Calculated properties

Q: What does HSE06+D3 give for C2H3AgClN (P21/m) (at 1.5 GPa)?
A: The atomic volume is 12.9 Å³ per atom.

Task: estimate the DFT-PBEsol result for TiZr2Cu (P4mm, no. 99).
Answer: near-Fermi-level density of states (DOS, window half-width ≈ 0.2 eV) 0.782 states/eV per atom and avg. Fermi velocity v_F 2.329 10⁵ m/s

Task: estimate the GW (G0W0@PBE) result for Tl3AsS3 (R3m, no. 160) (-1.6% (0001) biaxial strain).
Answer: calculated E_g (direct) 1.283 eV

Task: estimate the PET-OMat-S (machine-learned potential) result for Ti2ZrRuN4 (P-6m2, no. 187).
Answer: atomic volume 10.6 Å³ per atom

Q: What does DFT-PBEsol give for Mn7Co (R-3m, no. 166)?
A: The D_calc is 8.488 g/cm3, the mean NN distance is 2.403 angstrom, the lattice parameter along the a axis is 3.944 angstrom, the c is 19.32 angstrom and the average nearest-neighbor distance at the 8-coordinate Mn site is 2.415 angstrom.

Task: estimate the PET-OMat-S+D3(BJ) (machine-learned potential) result for Ba4Au2SbP (P2/m, no. 10).
Answer: atomic volume 38.0 Å³ per atom

Task: estimate the DFT-r2SCAN result for YbRuSe3 (Pnma, no. 62) (remark: doubtful).
Answer: ΔE_f -0.99 eV atom⁻¹

Task: estimate the SevenNet-0 (machine-learned potential) result for MnCo3Pt2Ni2 (P-4m2, no. 115) (pressure: 16 GPa).
Answer: atomic volume 11.4 Å³ per atom

Q: What does DFT-r2SCAN give for FrCrSe2 (R-3m, no. 166)?
A: The bulk modulus B_0 is 46 GPa.

Q: What does rev-vdW-DF2 give for Ga2Al2Se3S (P3m1, no. 156) (pressure: 1 GPa)?
A: The calculated E_g (direct) is 1.244 eV.

Task: estimate the DFT-PBEsol result for Pb2HgSnTeSe3 (Pm, no. 6) (pressure: 6 GPa).
Answer: atomic volume 25.1 Å³ per atom

Task: estimate the DFT-r2SCAN result for Sr2BaBN3 (P4/mmm, no. 123).
Answer: ΔE_f -1.05 eV atom⁻¹

Task: estimate the DFT-PBEsol result for KRbNaHoF6 (P42/mmc, no. 131).
Answer: atomic volume 17.2 Å³ per atom

Measurements on FePd3 (Pm-3m) find a net moment of 1.1 μB/atom (reduced to 0 K, by magnetic induction measurements).
Q: What does mBEEF give for FePd3 (I4/mmm, no. 139)?
A: The net magnetic moment μ is 1.04 μ_B/atom.

Task: estimate the HSE06+D3(BJ) result for Bi2Te3-type indium(III) telluride (under +2.25% shear between [1-100] and [11-20]).
Answer: near-Fermi-level density of states (DOS, window half-width ≈ 0.2 eV) 0.171 states/eV per atom, energy difference ΔE with respect to the unstrained lattice 1.239 meV per atom and shear component of the stress tensor 0.612 GPa

Experimentally, GaP (zincblende, F-43m) has a smallest direct gap of 2.78 eV (300 K).
Q: What does r²SCANh give for GaP (Pa-3)?
A: The calculated E_g (direct) is 0.977 eV.

As measured, C20H8S2 (P21/c) at ambient pressure has a volume of 10.75 Å³/atom (173 K, diffraction).
Task: estimate the HSE06+D3(BJ) result for C20H8S2 (P21/c, no. 14) (pressure: 1.5 GPa).
Answer: atomic volume 9.6 Å³ per atom

Task: estimate the DFT-r2SCAN result for La2CuAu3Sn4 (P-4m2, no. 115) (+1.6% (110) biaxial strain).
Answer: lattice parameter along the a axis 4.595 angstrom, c 11.49 angstrom, D_calc 9.639 g/cm3, mean NN distance 2.859 angstrom, shortest bond length from Sn to its first coordination sphere 2.671 angstrom and longest center-to-vertex distance in the Sn coordination polyhedron 2.828 angstrom

Task: estimate the MACE-MPA-0 (machine-learned potential) result for MnAu6Zn (C2/m, no. 12) (remark: without LO-TO splitting).
Answer: highest Γ-point phonon frequency 152 1/cm

Q: What does PET-OMat-S (machine-learned potential) give for Hf3ScGe4Sb4 (Fmm2, no. 42)?
A: The atomic volume is 21.2 Å³ per atom.

Task: estimate the DFT-PBEsol result for BaNb2O6 (barium metaniobate) (Pmma, no. 51) (+0.8% (010) biaxial strain).
Answer: direction-averaged hole mass m_h (harmonic mean) 1.993 m₀, energy difference ΔE with respect to the unstrained lattice 1.402 meV per atom and avg. in-plane stress (+ = tension) 2.413 GPa

Q: What does DFT-PBEsol give for Ta2CoZn (P4/mmm, no. 123)?
A: The Debye temperature Θ_D from the average sound velocity is 328.2 K.

Q: What does EAM (force field) give for TiPdNiAl (P-6m2, no. 187) (+1% (10-10) biaxial strain)?
A: The atomic volume is 16.3 Å³ per atom.

Experimentally, unstrained Co (P63/mmc) has an ordered moment of 1.71 μB (powder, for Co).
Task: estimate the DFT-HSE06 result for hcp cobalt (ε_[1-100] = -0.8%, uniaxial).
Answer: near-Fermi-level density of states (DOS, window half-width ≈ 0.2 eV) 0.503 states/eV per atom, spin polarization near the Fermi level -62.31 % and largest single-site spin moment (m_max) 2.045 μB